DFT-r2SCAN predicts that Si₄Ti₅W (P4/m, No. 83) has a bulk modulus of 171 GPa.
r2SCAN+rVV10 predicts that AlCs₂F₆Na (Fm3̄m, No. 225) has a density of 4.60 g/cm³ and an energy above competing phases of 14 meV/atom.
r2SCAN+rVV10 predicts that Bi₅K₂Na₁₃ (Immm, No. 71) has a formation energy of -0.50 eV per atom.
DFT-r2SCAN predicts that Ca₃F₄Mn₂N₂ (Immm, No. 71) has a largest atomic moment of 3.47 μB, a magnetisation of 0.00 T and a lead of parallel spins over the best other order of -690 meV per magnetic atom.
DFT-PBE predicts that TlCrCl3 (Cmcm) has a net magnetic moment of 0.00 μB per atom.
DFT-r2SCAN predicts that GdI₂O₄Re (I4̄m2, No. 119) has a net magnetic moment of 0.00 μB per atom.
r2SCAN+U predicts that NaBaFe4O8 (P-31m) has a net magnetic moment of 0.07 μB per atom.
DFT-r2SCAN predicts that spinel cadmium thioaluminate has a net magnetic moment of 0.00 μB per atom.
In experiments on ZnS (P63mc), the volume is 19.81 Å³/atom (diffraction). DFT-PBE predicts that wurtzite zinc sulphide has a volume of 20.2 Å³ per atom.
DFT-r2SCAN gives CsMn2As2 (I4/mmm) a largest atomic moment of 3.79 μB, a magnetisation of 0.00 T, a size of the spin polarisation at Fermi level of 0.0 % and a lead of parallel spins over the best other order of -178 meV per magnetic atom.
the learned potential PET-OMATPES, at its own relaxed structure and not DFT's gives WNiP (P-62m) a volume in a learned potential, at its own relaxed structure of 12.16 Å³ per atom, a formation energy in a learned potential, at its own relaxed structures of -0.341 eV per atom and an energy above rivals in a learned potential, at its own relaxed structures of 53 meV per atom.
DFT-r2SCAN gives AgBaCuLaO₄ (P4mm, No. 99) a net magnetic moment of 0.00 μB per atom.
DFT-r2SCAN gives CuMnO₅V (C2/c, No. 15) a largest atomic moment of 3.19 μB, a magnetisation of 0.38 T, a size of the spin polarisation at Fermi level of 100 % and a lead of parallel spins over the best other order of -32.7 meV per magnetic atom.
DFT-HSE06 predicts that RbNaCdSe2 (Pnma) has a theoretical band gap of 2.26 eV.
As measured, ZrSi (phase not stated) has a density of 5.65 g/cm³ (X-ray). DFT-PBEsol gives ZrSi (Pnma) a density of 5.74 g/cm³ and a states at Fermi level of 0.29 per eV per atom.
optB86b-vdW gives Br₂Cl₄Sn₃ (Pnma, No. 62) a density of 4.40 g/cm³ and an energy above competing phases of 3 meV/atom.
When AlFe2Ni (F-43m) is measured, the saturation moment per atom is 1.115 μB (inverse Heusler, Hg2CuTi type, SQUID magnetometry). DFT-PBE gives AlFe₂Ni (F4̄3m, No. 216) a largest atomic moment of 2.63 μB, a magnetisation of 1.19 T, a size of the spin polarisation at Fermi level of 2 % and a lead of parallel spins over the best other order of 55 meV per magnetic atom.
a learned potential predicts that K4NaAl5Te10 (I-4) (pair: K Na) has a cost of the cheapest exchange of two atoms by a learned potential, in cells that it relaxed and DFT didn't of 0.01 eV and a height of the lowest other order in the smallest cells, or in any if it lies clearly below the crystal, by a learned potential, in cells that it relaxed and DFT didn't of 3 meV per atom.
DFT-r2SCAN gives CaF₈LiU (I4̄, No. 82) a volume of 13.6 Å³ per atom.
Experiment gives RbClO4 (Pnma) a volume of 16.82 Å³/atom (diffraction). DFT-PBE gives rubidium perchlorate (I4₁/amd, No. 141) a volume of 17.9 Å³ per atom.
r2SCAN+rVV10 with independent particles and HSE06's gap, at 589 nm predicts that Cl₆CoCs₂Li (P3̄m1, No. 164) (gap: HSE06, wavelength: 589, thickness: 500) has a refractive index at 589 nm, if that lies below the direct gap of 1.84 and a birefringence at 589 nm, if that lies below the direct gap of 0.001.
As measured, Cu2SiS3 (Cc) has a density of 3.63 g/cm³ (low-temperature). DFT-PBE gives monoclinic Cu2SiS3 (Cc) a density of 3.89 g/cm³, an energy above competing phases of 15 meV/atom and a cohesive energy of 3.91 eV/atom.
DFT-r2SCAN gives Cs3AuSn2Sb2 (Cmm2) a volume of 50.6 Å³ per atom.
r2SCAN+rVV10 gives LiAgO2 (Cm) a formation energy of -0.85 eV per atom.
DFT-r2SCAN predicts that B₃HO₅ (P2₁, No. 4) has a volume of 6.8 Å³ per atom.
DFT-PBE gives HfSb₅U₃ (P6₃/mcm, No. 193) a largest atomic moment of 2.34 μB, a magnetisation of 0.40 T, a size of the spin polarisation at Fermi level of 92 % and a lead of parallel spins over the best other order of 33 meV per magnetic atom.
As measured, BC2N (phase not stated) has a band gap of 2.0 eV. r2SCANh gives BC₂N (R3m, No. 160) a theoretical band gap of 3.93 eV.
DFT-r2SCAN gives olivine-type beryllium aluminate a net magnetic moment of 0.00 μB per atom.
DFT-r2SCAN predicts that As₃Mn₂O₁₂Pr (P2, No. 3) (remark: 4f moments left out) has a largest atomic moment of 4.32 μB, a magnetisation of 0.00 T and a lead of parallel spins over the best other order of -5 meV per magnetic atom.
DFT-r2SCAN gives MgNi₇ (Fm3̄m, No. 225) a formation energy of 0.00 eV per atom.
DFT-PBE predicts that BaO₅Y₂Yb (Cmcm, No. 63) has a net magnetic moment of 0.01 μB per atom.
r2SCAN+rVV10 gives H₂NbSe₄Ta (P6̄m2, No. 187) a volume of 17.0 Å³ per atom.